| crystal | symmetry | method | result | measured |
|---|---|---|---|---|
| CaGd₄O₇ | P-1 | DFT-HSE06 | calculated minimum direct band gap 5.33 eV; ρ_calc 7.22 g/cm³; energy above the lowest-energy combination of other phases 46 meV per atom | - |
| MgCd2ZnTe4 | I-4 | HSEsol | calculated minimum direct band gap 2.07 eV; bandgap calculated with spin–orbit coupling (SOC) 1.77 eV; ρ_calc 5.32 g/cm³; energy above the lowest-energy combination of other phases 7 meV per atom | - |
| OsSn | P2₁3 | DFT-HSE06 | calculated minimum direct band gap 0.67 eV; bandgap calculated with spin–orbit coupling (SOC) 0.26 eV | - |
| C₂H₆N₄S₂ (2,5-dithiobiurea) | C2/c | r²SCAN+rVV10 | calculated minimum direct band gap 3.99 eV | - |
| Sr₂Al₂SiO₇ | P2₁ | DFT-HSE06 | calculated minimum direct band gap 6.18 eV; bandgap calculated with spin–orbit coupling (SOC) 5.98 eV | Sr2Al2SiO7 (tetragonal, P-421m): optical gap = 5.72 eV (powder, host absorption edge, undoped, diffuse reflectance) |
| Ga₂SbP | I-42d | r²SCANh | calculated minimum direct band gap 1.77 eV; ρ_calc 5.06 g/cm³; energy above the lowest-energy combination of other phases 39 meV per atom | - |
| MgTa₂O₆ (magnesium tantalate) | P4₂/mnm | DFT-HSE06 | calculated minimum direct band gap 4.52 eV | optical gap = 4.28 eV (at an unstated temperature, from the absorption edge in transmission, on a single crystal) |
| chalcopyrite zinc tin phosphide | I-42d | HSE06+D3 | calculated minimum direct band gap 1.91 eV; bandgap calculated with spin–orbit coupling (SOC) 1.87 eV; ρ_calc 4.67 g/cm³; energy above the lowest-energy combination of other phases -35 meV per atom | band gap = 1.66 eV (298 K, direct), band gap = 1.66 eV (chalcopyrite, at Γ), density = 4.53 g/cm³ (chalcopyrite, from lattice constants) |
| Hg₂CdTe₂S | Cc | DFT-HSE06 | calculated minimum direct band gap 0.53 eV; bandgap calculated with spin–orbit coupling (SOC) 0.33 eV | - |
| Pb₄SnTe₅ | I4/mmm | DFT-HSE06 | calculated minimum direct band gap 0.84 eV; bandgap calculated with spin–orbit coupling (SOC) 0.00 eV | Pb0.8Sn0.2Te (alloy, Fm-3m): band gap = 0.21 eV (300 K, p-type, electrolyte contact, near-surface region, capacitance-voltage extrapolation), band gap = 0.21 eV (300 K, p-type, near-surface region, from extrapolation of capacitance curve, electrolyte capacitance-voltage) |
| TaVO₅ | Pnma | DFT-HSE06 | calculated minimum direct band gap 3.68 eV; ρ_calc 4.53 g/cm³; energy above the lowest-energy combination of other phases -61 meV per atom | - |
| NiPTe3 | C2/m | DFT-HSE06 | calculated minimum direct band gap 1.05 eV | - |
| NaNbWO6 | Imma | DFT-HSE06 | calculated minimum direct band gap 4.45 eV; ρ_calc 4.79 g/cm³; energy above the lowest-energy combination of other phases 44 meV per atom | - |
| PdSeO3 | P21/m | DFT-HSE06 | calculated minimum direct band gap 3.22 eV; bandgap calculated with spin–orbit coupling (SOC) 2.80 eV | PdSeO3 (P21/m): optical gap = 2.71 eV (nanostructure, 2 layers, UV-vis absorption) |
| Zr3SiO8 | I-42m | DFT-HSE06 | calculated minimum direct band gap 5.89 eV | - |
| MgCrO4 | C2/m | DFT-HSE06 | calculated minimum direct band gap 3.77 eV | - |